First-principles data

Formula	Space group	Case	experimental value	Functional	Result
LiV3B8	P6/mmm	-	-	r²SCAN	bulk modulus 199 GPa
Ta2CuO6	P21/c, no. 14	-	-	r²SCAN	volume 11 Å³/atom
chalcopyrite BeGeP2	-	temperature: 300	-	Boltzmann equation in PET-MAD, on a structure that the potential relaxed and DFT didn't	mean lattice thermal conductivity at 300 K by the Boltzmann equation in a learned potential 61.95 W/(m K); lattice thermal conductivity in its best direction at 300 K by the Boltzmann equation in a learned potential 62.46 W/(m K); lattice thermal conductivity in its worst direction at 300 K by the Boltzmann equation in a learned potential 60.93 W/(m K); ratio of the best direction's lattice thermal conductivity to the worst's at 300 K by the Boltzmann equation in a learned potential 1.03; mean lattice thermal conductivity with one isotope of each element at 300 K by the Boltzmann equation in a learned potential 72.85 W/(m K); mean width of the phonons, as a share of their frequency, at 300 K by the Boltzmann equation in a learned potential 0.24 %
tetragonal Ni3P	-	-	volume 10.98 Å³/atom (diffraction)	r²SCAN	volume 11 Å³/atom
Mg2Sr2As3	C2/m, no. 12	-	-	HSE06	calculated band gap 1.0 eV
OsIr3Al4	P4/mmm	(101) surface	-	r²SCAN	surface energy 2.9 J/m2
Al2CuKTe4	C2/c, no. 15	-	-	r²SCAN	formation energy -0.6 eV/atom
Fe3Co2NiSi2	P42/mcm	-	-	r²SCAN	formation energy -0.4 eV/atom